Calculated properties

formula & space group & functional & volume [Å³/atom] & experimental value \\
\hline
Al2SiSe & I-42d & HSE & 23 & - \\
Mg3Zn2O5 & R-3m & r²SCAN & 9 & - \\
Sb14Te3 & P-3m1 & r2SCAN+D4 & 35 & - \\
HfSiSe & P-3m1 & r2SCAN+rVV10 & 21 & HfSiSe (P4/nmm): volume 18.27 Å³/atom (diffraction) \\